Calculated properties

According to PET-OMat-S (machine-learned potential), ZrNiSi₂ in Pmn2₁, #31 has a Hill shear modulus of 63.51 GPa and an E_VRH of 165.4 GPa.
According to DFT (r2SCAN), face-centered cubic Pd has a Hill shear modulus of 37.95 GPa, an E_VRH of 106.6 GPa, a C11 of 213.0 GPa, a C12 of 174.1 GPa, a C44 of 59.24 GPa and an isotropic Poisson ratio (VRH) of 0.405. Experiment gives it a shear modulus of 44.1 GPa (polycrystal, 293 K), a Young's modulus of 112 GPa, a C11 of 226.1 GPa (single crystal, 300 K), a C12 of 176 GPa (cubic, single crystal), a C44 of 71.7 GPa (single crystal) and a Poisson's ratio of 0.39 (fcc).
At the DFT (PBE) level, α-Ge (remark: doubtful: the k-mesh, or the interpolation on it, may be too coarse) shows a Hill shear modulus of 39.31 GPa, an E_VRH of 97.25 GPa, a C11 of 101.3 GPa, a C12 of 41.74 GPa, a C44 of 47.34 GPa and an isotropic Poisson ratio (VRH) of 0.237. Experimentally, it has a shear modulus of 54.8 GPa, a Young's modulus of 132 GPa, a C11 of 129 GPa (diamond), a C12 of 48.26 GPa (diamond, single crystal, 298 K), a C44 of 67 GPa (cubic, single crystal, 298 K, adiabatic) and a Poisson's ratio of 0.26 (diamond, 300 K).
According to DFT (PBEsol), ordered InSb₀.₇₅As₀.₂₅ in P-43m, #215 (remark: doubtful: the k-mesh, or the interpolation on it, may be too coarse) has a Hill shear modulus of 13.29 GPa, an E_VRH of 36.32 GPa, an isotropic Poisson ratio (VRH) of 0.366, an empirical-model Hv of 2.007 GPa, a polycrystalline longitudinal sound velocity of 3.337 km s⁻¹ and a polycrystalline transverse sound velocity of 1.534 km s⁻¹.
According to MACE-MPA-0 (machine-learned potential), Ba₂SrZrSn₂O₉ in P3m1, #156 has a Hill shear modulus of 82.31 GPa, an E_VRH of 205.8 GPa, a frequency of the highest optical mode at Γ in the computed cell of 733.9 cm⁻¹ and an E_mix (ref. Ba₂SrZr₃O₉ and Ba₂SrSn₃O₉, both P-3m1) of -13.91 meV atom⁻¹.
At the DFT (PBE) level, rock-salt PbSe in Fm-3m shows a Hill shear modulus of 26.50 GPa, an E_VRH of 66.80 GPa, a C11 of 112.7 GPa, a C12 of 13.30 GPa, a C44 of 16.92 GPa and an isotropic Poisson ratio (VRH) of 0.260. When it is measured, the shear modulus is 25.3 GPa (300 K, from measured sound speeds, ultrasonic pulse-echo), the Young's modulus is 65.2 GPa (300 K, from measured sound speeds, ultrasonic pulse-echo), the C11 is 123.7 GPa (rock salt, 298 K), the C12 is 19 GPa (300 K), the C44 is 15.9 GPa (300 K) and the Poisson's ratio is 0.29 (rock salt, ultrasonic sound velocity).
At the MACE-MPA-0 (machine-learned potential) level, MgCdTi2O6 in R3 shows a Hill shear modulus of 57.13 GPa, an E_VRH of 151.1 GPa, a frequency of the highest optical mode at Γ in the computed cell of 780.3 cm⁻¹, an E_mix (ref. CdTiO₃ and MgTiO₃, both R3c) of 7.896 meV atom⁻¹, an isotropic Poisson ratio (VRH) of 0.323 and a polycrystalline longitudinal sound velocity of 6.710 km s⁻¹.
According to PET-OMAD-S+D3(BJ) (machine-learned potential), BiSbSeTe2 in C2/m has a Hill shear modulus of 22.57 GPa and an E_VRH of 58.06 GPa.
At the PET-MAD-S 1.6 (machine-learned potential) level, CuZnAl₄ in I422, #97 shows a Hill shear modulus of 41.31 GPa, an E_VRH of 109.3 GPa, a C11 of 165.8 GPa, a C12 of 75.52 GPa, a C13 of 65.69 GPa and a C33 of 182.9 GPa.
At the SevenNet-l3i5 (machine-learned potential) level, Cd2InGa3O8 in R-3m shows a Hill shear modulus of 50.15 GPa, an E_VRH of 135.3 GPa, a C11 of 220.7 GPa, a C12 of 107.5 GPa, a C13 of 104.2 GPa and a C33 of 278.0 GPa.
At the MACE-MPA-0 (machine-learned potential) level, ordered La₂Hf₁.₅Ti₀.₅O₇ in R-3m, #166 shows a Hill shear modulus of 86.80 GPa, an E_VRH of 223.8 GPa, a frequency of the highest optical mode at Γ in the computed cell of 713.6 cm⁻¹, an E_mix (ref. La₂Ti₂O₇ and La₂Hf₂O₇, both Fd-3m) of 0.975 meV atom⁻¹, an isotropic Poisson ratio (VRH) of 0.289 and a polycrystalline longitudinal sound velocity of 6.315 km s⁻¹.
At the DFT (PBEsol) level, ordered Si₁.₅Ge₀.₅N₂O in P1, #1 shows a Hill shear modulus of 83.39 GPa, an E_VRH of 200.4 GPa and an E_mix (ref. Si₂N₂O and Ge₂N₂O, both Cmc21) of 1.735 meV atom⁻¹.
According to MACE-MPA-0+D3(BJ) (machine-learned potential), Hg₄TeSO₈ in P2, #3 has a Hill shear modulus of 11.33 GPa, an E_VRH of 30.86 GPa, a frequency of the highest optical mode at Γ in the computed cell of 1124 cm⁻¹, an E_mix (ref. Hg₂SO₄ and Hg₂TeO₄, both P2/c) of 9.200 meV atom⁻¹ and an isotropic Poisson ratio (VRH) of 0.362.
At the PET-OMat-S (machine-learned potential) level, Zn₃SSeTe in P3m1, #156 shows a Hill shear modulus of 24.56 GPa, an E_VRH of 63.81 GPa, a C11 of 90.29 GPa, a C12 of 33.93 GPa, a C13 of 32.34 GPa and a C33 of 98.56 GPa.
At the MACE-MPA-0 (machine-learned potential) level, Ru2CoNi in Pmmm shows a Hill shear modulus of 132.1 GPa, an E_VRH of 339.5 GPa, an isotropic Poisson ratio (VRH) of 0.286, a polycrystalline longitudinal sound velocity of 6.420 km s⁻¹, a polycrystalline transverse sound velocity of 3.517 km s⁻¹ and a Debye temperature from elastic constants of 503.9 K.
At the PET-OMat-S+D3(BJ) (machine-learned potential) level, In4Al2P3As3 in Cm shows a Hill shear modulus of 31.28 GPa, an E_VRH of 80.79 GPa, a frequency of the highest optical mode at Γ in the computed cell of 406.3 cm⁻¹, an isotropic Poisson ratio (VRH) of 0.291, an empirical-model Hv of 4.724 GPa and a polycrystalline longitudinal sound velocity of 4.806 km s⁻¹.
At the SevenNet-l3i5 (machine-learned potential) level, Ta3HfMn2Sb2 in Pm shows a Hill shear modulus of 36.16 GPa, an E_VRH of 100.8 GPa, a frequency of the highest optical mode at Γ in the computed cell of 200.6 cm⁻¹ and an E_mix (ref. Ta₃Mn₃Sb₂ and Ta₃Hf₃Sb₂, both Pmm2) of -20.38 meV atom⁻¹.
According to PET-MAD-S 1.6+D3(BJ) (machine-learned potential), InGaS2 in R3m has a Hill shear modulus of 20.64 GPa, an E_VRH of 51.87 GPa, a C11 of 96.67 GPa, a C12 of 31.12 GPa, a C13 of 13.14 GPa and a C33 of 43.04 GPa.
According to PET-OMAD-S (machine-learned potential), Hf₃C₂N in Immm, #71 has a Hill shear modulus of 172.3 GPa and an E_VRH of 417.9 GPa.
At the MACE-MPA-0 (machine-learned potential) level, ordered In₀.₈Al₀.₂P₀.₈Sb₀.₂ in Cm, #8 shows a Hill shear modulus of 27.90 GPa and an E_VRH of 73.31 GPa.
At the PET-OMAD-S (machine-learned potential) level, zinc blende Sn₀.₅Ge₀.₅ shows a Hill shear modulus of 25.12 GPa, an E_VRH of 64.40 GPa, a C11 of 72.19 GPa, a C12 of 37.64 GPa, a C44 of 32.29 GPa and an isotropic Poisson ratio (VRH) of 0.282.
According to DFT-LDA, ScFeCl₆ in R3, #146 has a Hill shear modulus of 12.38 GPa, an E_VRH of 31.30 GPa, a C11 of 50.92 GPa, a C12 of 18.54 GPa, a C13 of 7.96 GPa and a C33 of 34.65 GPa.
According to PET-MAD-S 1.6 (machine-learned potential), In2Ga4N3As3 in Cm has a Hill shear modulus of 29.10 GPa, an E_VRH of 75.91 GPa and an isotropic Poisson ratio (VRH) of 0.304.
At the PBE+D3(BJ) level, HfPt₂Se₆ in C2/m, #12 shows a Hill shear modulus of 24.67 GPa and an E_VRH of 61.77 GPa.
At the DFT-LDA level, ZnAl₂Se₄ in I-4, #82 shows a Hill shear modulus of 28.74 GPa, an E_VRH of 71.78 GPa, a C11 of 70.38 GPa, a C12 of 33.79 GPa, a C13 of 36.98 GPa and a C33 of 72.82 GPa.
According to MACE-MPA-0+D3(BJ) (machine-learned potential), ordered In₀.₅AlGa₀.₅O₃ in R3, #146 has a Hill shear modulus of 100.9 GPa, an E_VRH of 260.3 GPa, a C11 of 373.6 GPa, a C12 of 163.7 GPa, a C13 of 118.3 GPa and a C33 of 325.1 GPa.
According to MACE-MPA-0 (machine-learned potential), Os2Ru2GeSn3 in P1 has a Hill shear modulus of 75.80 GPa, an E_VRH of 196.5 GPa, a frequency of the highest optical mode at Γ in the computed cell of 231.8 cm⁻¹, an E_mix (ref. Ru₄GeSn₃ and Os₄GeSn₃, both R3) of -7.355 meV atom⁻¹, an isotropic Poisson ratio (VRH) of 0.296 and a polycrystalline longitudinal sound velocity of 4.562 km s⁻¹.
At the DFT (PBE) level, InGaAlN3 in P3m1 shows a Hill shear modulus of 81.28 GPa, an E_VRH of 207.7 GPa, a C11 of 280.4 GPa, a C12 of 93.50 GPa and a C13 of 78.25 GPa.
At the PET-OMAD-S (machine-learned potential) level, ordered In₀.₅Ga₀.₁Al₀.₄P₀.₄As₀.₆ in Pm, #6 shows a Hill shear modulus of 30.60 GPa, an E_VRH of 79.20 GPa, a frequency of the highest optical mode at Γ in the computed cell of 425.9 cm⁻¹ and an E_mix (ref. Ga₃Al₂P₂As₃ and In₃Al₂P₂As₃, both Cm) of 0.019 meV atom⁻¹.
According to SevenNet-0 (machine-learned potential), ordered Ge₀.₅SiSn₀.₅C in P3m1, #156 has a Hill shear modulus of 42.25 GPa, an E_VRH of 111.2 GPa, a C11 of 163.8 GPa, a C12 of 68.92 GPa, a C13 of 66.76 GPa and a C33 of 172.3 GPa.
At the PET-OMat-S (machine-learned potential) level, ordered Ta₀.₅Nb₀.₅WSi₄ in Cmm2, #35 shows a Hill shear modulus of 138.4 GPa and an E_VRH of 334.2 GPa.
At the DFT (PBEsol) level, ordered AlP₀.₅Sb₀.₅ in Cm, #8 shows a Hill shear modulus of 35.16 GPa and an E_VRH of 89.48 GPa.